Calculated properties

MgGaAlSeS2Te (P1) (-1.6% biaxial strain in the (001) plane) was studied in PBEsol, where its lowest Γ-point phonon frequency excluding acoustic modes (imaginary reported as negative) equals 69.41 cm-1, its average electronic part of the relative permittivity equals 6.308 and its static refractive index n(0) averaged over directions equals 2.512.
Ca3Cu2Zn2P4 (P-3m1) (-3% uniaxial strain along [0001]) was studied in PET-MAD-S 1.6 (machine-learned potential), where its atomic volume equals 18.3 Å^3/atom. In experiments on unstrained Ca3Cu2Zn2P4 (P-3m1), the volume is 18.71 Å³/atom (diffraction).
PbZn3Se3Te (R3m, rhombohedral) was studied in PBEsol (remark: without LO-TO splitting), where its top zone-centre optical mode equals 216 cm-1.
wurtzite beryllium oxide (P63mc, hexagonal) (ε_biax = +1% in the (10-10) plane) was studied in LDA, where its static εr equals 7.0. When unstrained BeO (P63mc) is measured, the static permittivity is 7.35 (293 K, dielectric measurement at 2 MHz).
AlB2As3 (P3m1, trigonal) was studied in HSE06 (remark: without LO-TO splitting), where its top zone-centre optical mode equals 686 cm-1.
SnPbTi2O6 (P4mm, tetragonal) was studied in r²SCAN+rVV10, where its electron band mass equals 1.03 m_0.
In5Ga2N3As4 (R3m, rhombohedral) was studied in r2SCAN, where its density of electronic states g(E) within roughly 0.4 eV on either side of the Fermi level equals 0.116 states/eV per atom.
Within r2SCAN, Ti3AlN2 (P63/mmc) is found to have a ρph(300 K) in the ab plane of 67.23 micro-ohm cm, a phonon resistivity ρph parallel to c at T = 300 K of 77.06 micro-ohm cm, an electron-phonon interaction constant lambda of 0.566 and a conduction-electron mean free path at 300 K of 3.419 nm.
MgRhN (P42/mmc) was studied in PBEsol, where its calculated bandgap equals 0.00 eV.
WPtCd (P4/nmm) (+3% biaxial strain in the (001) plane) was studied in MACE-MPA-0 (machine-learned potential), where its atomic volume equals 17.5 Å^3/atom.
Within rev-vdW-DF2, lead(II) oxide (PbO) (Pnma, orthorhombic) (under 3 GPa pressure) (remark: doubtful; without LO-TO splitting) is found to have a top zone-centre optical mode of 513 cm-1.
Ca3Lu4O9 (R32, rhombohedral) was studied in MACE-MPA-0+D3(BJ) (machine-learned potential), where its bulk elastic modulus equals 125 GPa.